Task: estimate the rSCAN result for a two-dimensional crystal of Bi₂Sb₄Te₉ (ε_biax = -2% in plane).
Answer: E_vac − E_VBM 5.17 eV

Task: estimate the GFN1-xTB (tight binding) result for β-CuCl (uniaxial [1-100] strain of +1.6%) (remark: without LO-TO splitting).
Answer: highest Γ-point phonon frequency 254 cm-1
Experiment gives unstrained CuCl (F-43m) a highest zone-centre phonon of 166 cm⁻¹ (4.2 K, inelastic neutron scattering).

Task: estimate the PBEsol result for PtNi3 (Cmmm).
Answer: density ρ 13.12 g/cm^3, mean NN distance 2.541 Å, cell parameter a 5.090 Å, cell parameter along the b axis 7.089 Å, lattice parameter c 2.603 Å and ⟨d⟩ from the Pt site to its 12 NNs 2.552 Å

Task: estimate the PET-MAD-S 1.6 (machine-learned potential) result for PbZnSe2 (P63mc).
Answer: mean atomic volume 30.2 Å3/atom

Task: estimate the PET-OMat-S (machine-learned potential) result for CrCdSTe (P3m1, no. 156) (uniaxial [1-100] strain of +0.5%).
Answer: mean atomic volume 22.3 Å3/atom

Task: estimate the PBE result for layered α-LiAlO₂.
Answer: mean atomic volume 8.3 Å3/atom
As measured, LiAlO2 (P41212) has a volume of 10.43 Å³/atom (345 K, diffraction).

Task: estimate the MACE-MPA-0 (machine-learned potential) result for ordered Hf₀.₄Zr₀.₆O₂ (I4/mmm, no. 139).
Answer: elastic stiffness coefficient c44 44.11 GPa, Poisson's ratio from the Hill-averaged bulk and shear moduli 0.331, isotropic aggregate VP 6.768 km s⁻¹, shear sound speed (polycrystalline) 3.401 km s⁻¹ and θD from elastic constants 507.2 K

Task: estimate the non-SCC DFTB (tight binding) result for beta-quartz SiO₂.
Answer: ΔE relative to P6522 -18.30 meV per atom

Q: What does PBE+D3(BJ) give for NbWS₄ (Cm, no. 8) (ε_biax = -2.4% in the (100) plane)?
A: The cell parameter a is 12.00 Å, the cell parameter along the b axis is 3.153 Å, the lattice parameter c is 5.476 Å, the density ρ is 6.573 g/cm^3, the mean NN distance is 2.405 Å and the minimum distance from S to its nearest neighbors is 2.396 Å.

Task: estimate the PBE result for ZrAgTeSe (R3m).
Answer: DOS within ~0.2 eV of EF 0.585 states/eV per atom and ⟨vF⟩ 3.907 10⁵ m/s

Task: estimate the PBE result for Mo₄Re (C2/m, no. 12) (ε_biax = +0.5% in the (001) plane).
Answer: calculated Eg 0.00 eV

Task: estimate the PET-OMat-S (machine-learned potential) result for Au₄Al₅Zn₃ (P-42m, no. 111).
Answer: elastic stiffness coefficient c44 5.72 GPa, Poisson's ratio from the Hill-averaged bulk and shear moduli 0.455, isotropic aggregate VP 3.431 km s⁻¹, shear sound speed (polycrystalline) 0.982 km s⁻¹ and θD from elastic constants 125.5 K

Task: estimate the PBE result for Fe₈Co₇Ni (P4/mmm, no. 123) (ε_biax = -2% in the (001) plane) (remark: doubtful).
Answer: E_strain 5.562 meV per atom

Task: estimate the HSEsol result for TiNbO4 (I-4m2).
Answer: calculated Eg 0.00 eV

Q: What does PBEsol give for GaVO₄ (Cmmm, no. 65)?
A: The harmonic average of the effective mass of holes over crystal directions is 1.774 m0.

Task: estimate the r2SCAN result for YScAlN₃ (Cm, no. 8) (uniaxial [010] strain of +2%).
Answer: cell parameter a 16.51 Å, cell parameter along the b axis 3.249 Å, lattice parameter c 5.486 Å, density ρ 4.852 g/cm^3, mean NN distance 2.186 Å and minimum distance from Al to its nearest neighbors 2.065 Å